First-principles data

Compound, Symmetry, observed, Functional, Remark, Result
Sc2YAlO6, R3, -, MACE-MPA-0 (machine-learned potential), -, shear modulus (Hill average) 81.85 GPa; Young's modulus (Hill average) 209.3 GPa; elastic constant C11 308.8 GPa; elastic constant C12 137.5 GPa; elastic constant C13 92.73 GPa; elastic constant C33 201.2 GPa
Cu2CaSiTe4, I-42m, -, PET-OMAD-S (machine-learned potential), -, shear modulus (Hill average) 6.69 GPa; Young's modulus (Hill average) 19.12 GPa; elastic constant C11 65.50 GPa; elastic constant C12 54.18 GPa; elastic constant C13 38.89 GPa; elastic constant C33 42.41 GPa
ordered W0.5Mo0.5SeTe, P-6m2, -, DFT (LDA), -, shear modulus (Hill average) 42.67 GPa; Young's modulus (Hill average) 102.4 GPa; elastic constant C11 178.4 GPa; elastic constant C12 39.57 GPa; elastic constant C13 16.58 GPa
TaWAl6, P4/mmm, -, PET-MAD-S 1.6 (machine-learned potential), -, shear modulus (Hill average) 89.80 GPa; Young's modulus (Hill average) 221.1 GPa; elastic constant C11 220.7 GPa; elastic constant C12 133.9 GPa; elastic constant C13 52.68 GPa; elastic constant C33 313.5 GPa
MnZn3, Pm-3m, -, DFT-PBEsol, "not the ground state; doubtful: differences from other cells or methods may come from unequal k-meshes, smearings or other settings", shear modulus (Hill average) 59.86 GPa; Young's modulus (Hill average) 150.4 GPa; elastic constant C11 154.1 GPa; elastic constant C12 77.57 GPa; elastic constant C44 80.83 GPa
Co2Fe3, C2/m, -, MACE-MPA-0 (machine-learned potential), -, shear modulus (Hill average) 92.18 GPa; Young's modulus (Hill average) 240.9 GPa; Poisson's ratio (Hill average) 0.307; longitudinal speed of sound in a polycrystal 6.385 km/s; transverse speed of sound in a polycrystal 3.372 km/s; elastic Debye temperature 494.5 K
Zr3Mo3C2N4, P-3m1, -, PET-MAD-S 1.6 (machine-learned potential), -, shear modulus (Hill average) 129.2 GPa; Young's modulus (Hill average) 331.1 GPa; elastic constant C11 381.0 GPa; elastic constant C12 136.2 GPa; elastic constant C13 183.6 GPa; elastic constant C33 563.4 GPa
ordered Sn0.5Ge0.5S0.5Te0.5, R3m, -, PET-OMat-S (machine-learned potential), -, shear modulus (Hill average) 17.27 GPa; Young's modulus (Hill average) 43.49 GPa; elastic constant C11 66.86 GPa; elastic constant C12 21.59 GPa; elastic constant C13 21.41 GPa; elastic constant C33 30.13 GPa
zinc-blende ZrC, F-43m, "ZrC (Fm-3m): shear modulus 164.5 GPa; ZrC (cubic, Fm-3m): Young's modulus 414 GPa", DFT-PBEsol, -, shear modulus (Hill average) 34.58 GPa; Young's modulus (Hill average) 96.52 GPa; elastic constant C11 179.7 GPa; elastic constant C12 140.8 GPa; elastic constant C44 50.82 GPa
Li6CdCl8, Fm-3m, -, RPBE, -, shear modulus (Hill average) 12.97 GPa; Young's modulus (Hill average) 32.10 GPa; elastic constant C11 31.52 GPa; elastic constant C12 14.83 GPa; elastic constant C44 17.43 GPa
Ru2GeSi, P21, -, DFT-r2SCAN, -, shear modulus (Hill average) 100.6 GPa; Young's modulus (Hill average) 258.8 GPa
tetragonal LaOCl, P4/nmm, -, PBEsol+SOC, -, shear modulus (Hill average) 38.13 GPa; Young's modulus (Hill average) 98.63 GPa; elastic constant C11 144.7 GPa; elastic constant C12 51.67 GPa; elastic constant C13 57.69 GPa; elastic constant C33 100.9 GPa
RuNiAl2, Fm-3m, -, MACE-MPA-0 (machine-learned potential), -, shear modulus (Hill average) 90.52 GPa; Young's modulus (Hill average) 235.4 GPa; elastic constant C11 273.8 GPa; elastic constant C12 157.9 GPa; elastic constant C44 122.0 GPa; Poisson's ratio (Hill average) 0.300
PtZnAl4, I422, -, PET-OMAD-S (machine-learned potential), -, shear modulus (Hill average) 31.93 GPa; Young's modulus (Hill average) 87.35 GPa; elastic constant C11 156.9 GPa; elastic constant C12 82.96 GPa; elastic constant C13 81.94 GPa; elastic constant C33 185.4 GPa
CuGeSTe, R3m, -, PET-OMat-S (machine-learned potential), -, shear modulus (Hill average) 17.71 GPa; Young's modulus (Hill average) 48.81 GPa; elastic constant C11 86.44 GPa; elastic constant C12 62.67 GPa; elastic constant C13 51.63 GPa; elastic constant C33 96.12 GPa
Mn6RuPtC2, P4/mmm, -, SevenNet-l3i5 (machine-learned potential), -, shear modulus (Hill average) 49.54 GPa; Young's modulus (Hill average) 136.1 GPa; elastic constant C11 255.5 GPa; elastic constant C12 137.3 GPa; elastic constant C13 143.9 GPa; elastic constant C33 247.9 GPa
KBiHf2O6, Amm2, -, MACE-MPA-0 (machine-learned potential), -, shear modulus (Hill average) 70.31 GPa; Young's modulus (Hill average) 179.7 GPa; Poisson's ratio (Hill average) 0.278; longitudinal speed of sound in a polycrystal 5.335 km/s; transverse speed of sound in a polycrystal 2.961 km/s; elastic Debye temperature 402.5 K
GaAlSb2, R3m, -, DFT-PBE, -, shear modulus (Hill average) 29.01 GPa; Young's modulus (Hill average) 72.17 GPa; elastic constant C11 90.41 GPa; elastic constant C12 27.72 GPa; elastic constant C13 22.57 GPa
Y3Sc2AlN6, P3m1, -, PET-OMat-S (machine-learned potential), -, shear modulus (Hill average) 106.9 GPa; Young's modulus (Hill average) 265.9 GPa; elastic constant C11 319.3 GPa; elastic constant C12 115.8 GPa; elastic constant C13 79.88 GPa; elastic constant C33 365.7 GPa
Sr4Cd4Pb3Te3, Cm, -, PET-OMAD-S (machine-learned potential), -, shear modulus (Hill average) 11.51 GPa; Young's modulus (Hill average) 30.76 GPa
KClF4, I4/mcm, -, PET-MAD-S 1.6 (machine-learned potential), -, shear modulus (Hill average) 8.56 GPa; Young's modulus (Hill average) 22.77 GPa; elastic constant C11 29.88 GPa; elastic constant C12 14.67 GPa; elastic constant C13 20.35 GPa; elastic constant C33 33.32 GPa
Co2AgCu, R3m, -, SevenNet-0 (machine-learned potential), -, shear modulus (Hill average) 34.47 GPa; Young's modulus (Hill average) 94.35 GPa; elastic constant C11 239.0 GPa; elastic constant C12 145.9 GPa; elastic constant C13 50.60 GPa; elastic constant C33 162.8 GPa
rock-salt PbSe, Fm-3m, "shear modulus 25.4 GPa, Young's modulus 66.9 GPa (clausthalite), C11 123.7 GPa (rock salt, 298 K), C12 19.8 GPa (rock salt, 195.8 K), C44 15.9 GPa (rock salt, 298 K), Poisson's ratio 0.291 (isotropic average of measured elastic constants)", MS2, -, shear modulus (Hill average) 29.60 GPa; Young's modulus (Hill average) 74.75 GPa; elastic constant C11 134.7 GPa; elastic constant C12 11.35 GPa; elastic constant C44 17.22 GPa; Poisson's ratio (Hill average) 0.263
RbOs2S6, Fd-3m, -, MACE-MPA-0 (machine-learned potential), -, shear modulus (Hill average) 25.23 GPa; Young's modulus (Hill average) 66.66 GPa; elastic constant C11 89.72 GPa; elastic constant C12 48.41 GPa; elastic constant C44 28.83 GPa; Poisson's ratio (Hill average) 0.321
B1 PbS, -, "shear modulus 31.9 GPa (295 K, Voigt-Reuss-Hill average of measured elastic constants), Young's modulus 71.5 GPa (galena), C11 127 GPa (galena, single crystal, 298 K), C12 29.8 GPa (galena, single crystal, 298 K), C44 25 GPa (single crystal), Poisson's ratio 0.27 (295 K, Voigt-Reuss-Hill average of measured elastic constants)", PET-OMAD-S (machine-learned potential), -, shear modulus (Hill average) 25.16 GPa; Young's modulus (Hill average) 65.17 GPa; elastic constant C11 135.8 GPa; elastic constant C12 11.63 GPa; elastic constant C44 12.30 GPa; Poisson's ratio (Hill average) 0.295
hexagonal diamond Sn, -, "Sn (β (tetragonal), I41/amd): shear modulus 20.6 GPa; Sn (β, I41/amd): Young's modulus 54 GPa", DFT (LDA), -, shear modulus (Hill average) 24.37 GPa; Young's modulus (Hill average) 62.19 GPa; elastic constant C11 82.25 GPa; elastic constant C12 32.48 GPa; elastic constant C13 22.95 GPa; elastic constant C33 94.91 GPa
rock-salt SnTe, Fm-3m, "shear modulus 20.8 GPa (isotropic average of measured elastic constants), Young's modulus 51.2 GPa (ultrasonic pulse echo), C11 109.3 GPa (cubic, 293 K), C12 2.1 GPa (298 K), C44 9.7 GPa (rock salt, 293 K)", optB88-vdW, -, shear modulus (Hill average) 25.88 GPa; Young's modulus (Hill average) 63.45 GPa; elastic constant C11 112.2 GPa; elastic constant C12 1.81 GPa; elastic constant C44 14.73 GPa
ordered GaP0.25As0.5Sb0.25, Cm, -, DFT-PBEsol, doubtful, shear modulus (Hill average) 40.00 GPa; Young's modulus (Hill average) 99.58 GPa; Poisson's ratio (Hill average) 0.245; Vickers hardness (empirical estimate) 6.040 GPa; longitudinal speed of sound in a polycrystal 4.789 km/s; transverse speed of sound in a polycrystal 2.784 km/s
Al3As2Sb, I-4m2, -, PET-OMAD-S (machine-learned potential), -, shear modulus (Hill average) 32.31 GPa; Young's modulus (Hill average) 82.27 GPa; elastic constant C11 109.0 GPa; elastic constant C12 26.42 GPa; elastic constant C13 46.34 GPa; elastic constant C33 87.63 GPa
Si7Ge, P-43m, -, DFT-PBE, -, shear modulus (Hill average) 60.34 GPa; Young's modulus (Hill average) 146.5 GPa; elastic constant C11 147.0 GPa; elastic constant C12 54.44 GPa; elastic constant C44 72.04 GPa
HfV3Si4, Pmm2, -, PET-OMAD-S (machine-learned potential), -, shear modulus (Hill average) 64.10 GPa; Young's modulus (Hill average) 169.1 GPa
fluorite-type SrCl2, Fm-3m, "shear modulus 14.41 GPa (fluorite, single crystal, 298 K, isotropic Hill average from single-crystal elastic constants, Brillouin scattering), C11 70.2 GPa (195 K, ultrasonic pulse echo), C12 16.4 GPa, C44 9.72 GPa (195 K, ultrasonic pulse echo)", PW91, -, shear modulus (Hill average) 13.93 GPa; Young's modulus (Hill average) 37.06 GPa; elastic constant C11 68.74 GPa; elastic constant C12 20.21 GPa; elastic constant C44 9.44 GPa